Calculated properties

dititanium nitride (Pnnm) (in the Zr2N lattice) was studied in DFT-HSE06, where its calculated band gap equals 0.00 eV. SrCaAuSb (F-43m) was studied in evGW0@r2SCAN, where its calculated band gap equals 0.82 eV. CsKNa2Te2 (P-3m1) was studied in revPBE0+SOC, where its calculated band gap equals 3.45 eV. Within TPSS, rock-salt zinc oxide (-1% strain applied along the [001] axis) is found to have a calculated band gap of 0.82 eV. When unstrained ZnO (phase not stated) is measured, the band gap is 3.44 eV (direct, extrapolated to 0 K). Within DFT-HSE06, Ba2SrO3 (P-3m1) is found to have a calculated band gap of 3.73 eV. Within DFT-HSE06, VPt (P4/mmm) (+3% biaxial strain in the (100) plane) is found to have a calculated band gap of 0.00 eV. Within DFT (LDA), SrCuTeF (P4/nmm) is found to have a calculated band gap of 1.35 eV. Within DFT-HSE06, tin disulfide (Pnnm) is found to have a calculated band gap of 0.52 eV. Measurements on SnS2 (berndtite, P-3m1) find a band gap of 2.1 eV. Within DFT-HSE06, trimanganese silicide (Pm-3n) (in the Mo3Si lattice) is found to have a calculated band gap of 0.00 eV. In experiments on unstrained Mn3Si (Fm-3m), the band gap is 0 eV (a metal, no gap). Within DFT-HSE06, Li4CuBr5 (R3m) is found to have a calculated band gap of 3.37 eV. Within MS0, MgCuVO4 (Cmcm) is found to have a calculated band gap of 1.50 eV. HfNb (P2_1/m) was studied in DFT-HSE06, where its calculated band gap equals 0.00 eV. In experiments on HfNb (phase not stated), the band gap is 0 eV (a metal, no gap).